DFT results

compound	symmetry	system	observed	method	remark	result
monoclinic Cu2CdGeS3Te	Cm, monoclinic	-	-	DFT-PBEsol	-	cell volume per atom 21.3 Å³/atom
In2Al3N5	R3m	-	-	evGW@r²SCAN	-	theoretical lowest direct bandgap 2.353 eV
rhombohedral Ca2BiBr	R-3m, rhombohedral	+2% [0001] uniaxial strain	-	DFT (LDA)	without LO-TO splitting	maximum zone-center phonon frequency (no LO-TO splitting) 212 cm⁻¹
CrB-type CaSi	Cmcm, orthorhombic	-	CaSi (Cmcm): highest zone-centre phonon 355.9 cm⁻¹ (film, micro-Raman at room temperature)	hybrid DFT (HSE06)	without LO-TO splitting	maximum zone-center phonon frequency (no LO-TO splitting) 388 cm⁻¹
TaSi	I41md	-	-	TM	-	theoretical bandgap 0.00 eV
Zr3NbPd4Ga4	Cm	-	-	PET-OMat-S (machine-learned potential)	-	polycrystalline shear wave velocity 2.045 km s⁻¹; Debye temperature ΘD from the average sound velocity 267.1 K
NaSbTe2	P4mm	-	-	hybrid DFT (HSE06)	-	ΔEf -0.47 eV atom⁻¹
Ti3AlC	Pm-3m	+2.4% biaxial strain in the (001) plane	-	hybrid DFT (HSE06)	without LO-TO splitting	maximum zone-center phonon frequency (no LO-TO splitting) 740 cm⁻¹
tetragonal FeIr2Al3	P4/mmm, tetragonal	-	-	DFT (LDA)	-	ΔEf -0.83 eV atom⁻¹
hexagonal Zr4GeC2As	P-6m2, hexagonal	-	-	DFT-PBEsol	-	lowest ω_opt(Γ) (< 0 if imaginary) 90.78 cm⁻¹; phonon-induced electrical resistivity parallel to the basal plane at 300 K 21.08 μΩ-cm; phonon-limited resistivity along the c axis at 300 K 44.21 μΩ-cm; electron-phonon mass enhancement parameter λ 0.258; mean free path le of conduction electrons at 300 K 9.277 nm
rhombohedral Ir4Ni	R-3m, rhombohedral	-	-	r²SCAN+rVV10	-	cell volume per atom 13.5 Å³/atom
tetragonal Ba2Zn2AsSbF2	P4mm, tetragonal	-1.5% [100] uniaxial strain	-	DFT (r2SCAN)	-	cell parameter along the c axis 9.787 Å; density ρ 5.863 g/cm³; average nearest-neighbor distance ⟨dNN⟩ 2.631 Å; shortest F–neighbor distance in the first coordination shell 2.624 Å; maximum first-shell bond length around fluorine 2.658 Å; mean transverse normal strain 0.423 %